With r2SCAN+rVV10, we obtain for orthorhombic NiSBr (Pmmn) an EFG tensor eigenvalue V_zz for Ni of -5.66 ×10²¹ V/m², an asymmetry parameter η of the Ni EFG tensor of 0.06, a Ni quadrupolar coupling constant C_Q (absolute value) of 22.2 MHz, a frequency of the uppermost Ni NQR line of 11.1 MHz, an EFG tensor eigenvalue V_zz for S of -3.08 ×10²¹ V/m² and an asymmetry parameter η of the S EFG tensor of 0.88. Calculations on tetragonal YTiZn2 (P4/mmm) with DFT-r2SCAN yield a reflection dip wavelength λ_dip of 440 nm and a R at the reflectance dip of 43 %. Calculations on monoclinic Ru2As3 (C2/m) with DFT-r2SCAN yield a DOS(E_F) of 0.33 per eV per atom. Calculations on hexagonal SrSn2 (P6_3mc) with DFT-r2SCAN yield an ε″ (interband, 3 eV) of 22 and an ε″ (interband, 5 eV) of 3.8. Calculations on orthorhombic Cs2CuMnS4 (Fddd) with r2SCAN+rVV10 yield an effective valence band density of states (300 K) of 1.1e+20 per cm³, a valence-band separation E_v1 − E_v2 within the VBM spin channel of 0.00 eV and an absolute VBM↑–VBM↓ separation of 0.18 eV. With r2SCAN+U shifted to the HSE06 gap, we obtain for rhombohedral Ra2La2MnW2O12 (R-3m) an ordinary refractive index at 589 nm of 2.32 and a refractive index along the c axis at 589 nm of 2.21. With DFT-r2SCAN, we obtain for orthorhombic Mg4PtGa3 (Pmm2) an average Bader volume per Mg atom of 6.7 Å³, an average Bader volume per Pt atom of 33.8 Å³ and an average Bader volume per Ga atom of 28.8 Å³. With DFT-r2SCAN, we obtain for cubic RhPtZnIn (F-43m) a V/N of 15.4 Å^3/atom. Calculations on tetragonal MgMnSe2 (P-4m2) with r2SCAN+rVV10 yield a modulus of rigidity (G) of 15.8 GPa, a Young's modulus E of 43.0 GPa, a Poisson's ratio of 0.36, a crystallographic density D_x of 3.89 g/cm3, an inverse volume compressibility of 52.5 GPa and an A^U of 1.0. With DFT-r2SCAN, we obtain for tetragonal DyRh2Si2 (I4/mmm) a DOS(E_F) of 0.43 per eV per atom. Calculations on La3GaO (P4/mmm) with DFT-r2SCAN yield an average Bader volume per La atom of 26.5 Å³, an average Bader volume per Ga atom of 29.2 Å³ and an average Bader volume per O atom of 13.2 Å³. With r2SCAN+U, we obtain for 6H-BaCrO3 (remark: metallic, and in good metals electrons carry most of the heat) a B/G of 1.88, a longitudinal elastic wave velocity (v_l) of 6.37 km s⁻¹, a transverse wave speed c_T of 3.55 km s⁻¹, an average sound speed v_avg of 3.96 km s⁻¹, a Debye temperature of 507 K and a lower limit of lattice thermal conductivity of 1.4 W/m·K. Calculations on monoclinic RbGaCl3 (P2_1/c) with DFT-HSE06 yield a calculated E_g of 5.30 eV. Calculations on sarcopside-type Fe3(PO4)2 with r2SCAN+U yield a V/N of 11.7 Å^3/atom. As measured, it has a volume of 11.52 Å³/atom (60 K, diffraction). With DFT-r2SCAN, we obtain for triclinic Li4MoO5 (P-1) an elastic constant C11 of 220 GPa, an elastic constant C12 of 27.0 GPa, an elastic constant C13 of 41.5 GPa, an elastic constant C22 of 186 GPa, an elastic constant C23 of 38.1 GPa and an elastic constant C33 of 197 GPa. With DFT-r2SCAN, we obtain for orthorhombic ScPd5Cu2 (Pbam) a Sc 3d partial density of states at the Fermi level per eV per Sc atom of 0.17, a Pd 4d partial density of states at the Fermi level per eV per Pd atom of 0.18 and a Cu 3d partial density of states at the Fermi level per eV per Cu atom of 0.074. With r2SCAN+U, we obtain for triclinic Li4Mn3O7 (P-1) an E_VBM − E_VBM(opposite spin) of 0.00 eV and an opposite-spin conduction band edge above the CBM of 0.57 eV. Calculations on monoclinic V2S3 (P2_1/c) with DFT-HSE06 yield a calculated direct gap E_g^dir of 0.37 eV. Calculations on monoclinic Cs2ZrGe2O7 (C2/c) with DFT-r2SCAN yield a m_e* of 0.59 mₑ. Calculations on monoclinic Ti3Pt2Ga4 (C2/m) with DFT-r2SCAN yield a worst-axis ρ_0λ of 38.2 ×10⁻¹⁶ Ω m² and a spin polarization of the current of -16 %. Calculations on orthorhombic LaSe2F (Imma) with DFT-r2SCAN yield an average Bader volume per La atom of 20.2 Å³, an average Bader volume per Se atom of 29.8 Å³ and an average Bader volume per F atom of 12.3 Å³. With r2SCAN+rVV10, we obtain for monoclinic Na2YPaTe4 (P2/m) a DOS(E_F) of 0.25 per eV per atom. With DFT-r2SCAN, we obtain for cubic Co2HfSi (Fm-3m) a minimum Co–Hf interatomic distance of 2.56 Å and a minimum Co–Si interatomic distance of 2.56 Å. With DFT-r2SCAN, we obtain for orthorhombic SrPtAl3 (Pnma) an unscreened Drude ħω_p of 3.58 eV, a smallest eigenvalue of the unscreened plasma frequency tensor of 2.76 eV, a lowest plasmon frequency of 14.01 eV, a negative of the ratio of the real to the imaginary part of the permittivity at 633 nm of 0.08, a solar absorptance α_s (opaque) of 43 % and a fraction of daylight transmitted by a 10-nm-thick film of 29 %.